| Crystal | Space group | Case | Functional | Remark | Result | measured |
|---|---|---|---|---|---|---|
| InAsS3Se | P1 | - | DFT (PBEsol) | - | incompressibility 19 GPa | - |
| ZnCaRb2F6 | Fm-3m, cubic | - | DFT (PBEsol) | - | static dielectric constant ε0 9.1 | - |
| Mn6V3NbTa2 | Cmmm, orthorhombic | - | HSE06 hybrid DFT | - | mean atomic volume 12.8 Å3/atom | - |
| Ag4NaCl5 | I4/mmm, tetragonal | uniaxial [001] strain of +1.5%, laterally clamped | GFN1-xTB (tight binding) | - | strain energy per atom 1.293 meV atom⁻¹; uniaxial stress (+ tensile, − compressive) 1.276 GPa | - |
| Ir3S8 | R-3, rhombohedral | - | optB88-vdW | - | calculated Eg 0.00 eV | - |
| Bi2Ba2O2Te3 | C2/m, monoclinic | - | SevenNet-0 (machine-learned potential) | - | mean atomic volume 31.4 Å3/atom | - |
| LiScCaS3 | C2/m, monoclinic | - | PET-MAD-S 1.6 (machine-learned potential) | - | lowest Γ-point phonon frequency excluding acoustic modes (imaginary reported as negative) 95.68 1/cm | - |
| MgGeO2 | P63mc | - | r2SCAN meta-GGA | - | calculated minimum direct band gap 1.861 eV | - |
| V4CoTiHf2Ge4 | Amm2, orthorhombic | - | HSE06 hybrid DFT | - | mean atomic volume 15.4 Å3/atom | - |
| Mo6W4TiZr | C2/m, monoclinic | - | PET-OMat-S (machine-learned potential) | - | mean atomic volume 16.3 Å3/atom | - |
| Sc2SiGeSe6 | R3, rhombohedral | - | r2SCAN+D3(BJ) | - | formation enthalpy -1.18 eV atom⁻¹ | - |
| Al7AuBa2 | P-4m2, tetragonal | - | MACE-MPA-0 (machine-learned potential) | - | mean atomic volume 23.4 Å3/atom | - |
| ZrKO3 | C2/m, monoclinic | - | r2SCAN meta-GGA | without LO-TO splitting | highest Γ-point phonon frequency 967 1/cm | - |
| Ga3In3Sb2As2P2 | Cm, monoclinic | - | HSE06 hybrid DFT | - | orientationally averaged effective hole mass (harmonic average) 0.132 mₑ; excess enthalpy over a mechanical mixture of Cm In3Ga3Sb2P4 and Cm In3Ga3Sb2As4 -2.490 meV atom⁻¹ | - |
| Ge2Si2C | R3m, rhombohedral | biaxial ε∥ = +1.2%, (0001) plane | r2SCAN meta-GGA | - | ε⊥ (normal to the (0001) plane) -0.436 % | - |
| rock-salt chromium nitride | Fm-3m, cubic | - | DFT-LDA | - | DOS within ~0.4 eV of EF 1.075 states/eV per atom; spin polarisation near the Fermi level 28.12 %; largest atomic spin magnetic moment 1.265 μ_B | ordered moment 2.4 μB (for Cr, in the orthorhombic phase below the Néel point, by neutron diffraction) |
| ordered Mg0.5Zn0.5O | P-3m1, trigonal | +1% uniaxial strain parallel to [0001] | r2SCAN meta-GGA | - | mean atomic volume 9.6 Å3/atom | - |
| CuPd2Pt | Cmmm, orthorhombic | - | EAM (force field) | - | lowest Γ-point phonon frequency excluding acoustic modes (imaginary reported as negative) 73.26 1/cm | - |
| BeCN2 | I-4m2, tetragonal | +1% uniaxial strain parallel to [001] | DFT (PBEsol) | - | mean atomic volume 9.4 Å3/atom | - |
| SnInCu2Ni2 | I4mm, tetragonal | - | r2SCAN meta-GGA | - | lowest Γ-point phonon frequency excluding acoustic modes (imaginary reported as negative) 90.73 1/cm | - |
| V3NbPt4 | I4/mmm, tetragonal | - | SevenNet-0 (machine-learned potential) | - | lowest Γ-point phonon frequency excluding acoustic modes (imaginary reported as negative) -94.74 1/cm | - |
| InSc3B4 | Pmmm, orthorhombic | - | r2SCAN meta-GGA | - | mean atomic volume 12.9 Å3/atom | - |
| AuPt5 | P4/mmm, tetragonal | - | r2SCAN+SOC | - | DOS within ~0.2 eV of EF 1.228 states/eV per atom | - |
| Mo5Sc | C2/m, monoclinic | - | r2SCAN meta-GGA | - | shortest bond length from Sc to its first coordination sphere 2.825 Å; distance from Sc to its farthest first-shell neighbor 3.183 Å | - |
| ScBaS2F | P4/mmm, tetragonal | - | PET-MAD-S 1.6 (machine-learned potential) | - | arithmetic mean of the Voigt and Reuss shear moduli 48.20 GPa; Young's modulus (Voigt–Reuss–Hill average) 118.5 GPa; C11 150.3 GPa; C12 34.06 GPa; C13 30.86 GPa; C33 165.2 GPa | - |
| Rh2Nb | Cmcm, orthorhombic | - | SevenNet-0 (machine-learned potential) | - | incompressibility 201 GPa | - |
| In2Ni4Ir2BC | I4/mmm, tetragonal | - | HISS | - | mean atomic volume 12.2 Å3/atom | - |
| ordered Mg0.5Hg0.5O | R-3m, rhombohedral | under an applied pressure of 8 GPa | AM05 | - | calculated Eg 1.72 eV | - |
| Zn3Se2Te | Pmm2, orthorhombic | - | M05 | - | calculated Eg 2.91 eV | - |
| Al2IrCu3Ta2 | P4mm, tetragonal | - | DFT (PBEsol) | - | DOS within ~0.2 eV of EF 0.460 states/eV per atom; arithmetic mean of the Voigt and Reuss shear moduli 91.23 GPa; Young's modulus (Voigt–Reuss–Hill average) 235.5 GPa; C11 294.9 GPa; C12 146.3 GPa; C13 146.7 GPa | - |
| PdPt3Al8 | Pm-3m | - | PET-OMAD-S (machine-learned potential) | - | arithmetic mean of the Voigt and Reuss shear moduli 45.81 GPa; Young's modulus (Voigt–Reuss–Hill average) 123.0 GPa; highest zone-center phonon frequency of the computed cell 331.6 1/cm; excess enthalpy over a mechanical mixture of Fm-3m PdAl2 and Fm-3m PtAl2 1.542 meV atom⁻¹; Hill-averaged Poisson ratio 0.343; longitudinal wave speed cL in a polycrystal 5.100 km/s | - |
| Ti2CaSrN4 | P4mm, tetragonal | - | r2SCAN0 | - | calculated minimum direct band gap 2.955 eV | - |